Calculated properties

| Crystal | Space group | Method | Volume [Å³/atom] | lab value |
|---|---|---|---|---|
| gallium phosphide (GaP) | P63/mmc, #194 | LDA | 16 | GaP (F-43m): volume = 20.24 Å³/atom (diffraction) |
| HfTa2NbN4 | P2/m | r2SCAN+rVV10 | 11 | - |
| diamond-cubic germanium | - | LAK | 24 | volume = 22.63 Å³/atom (298 K, diffraction) |
| Li2ScFeF7 | Imma | PBE+U | 13 | - |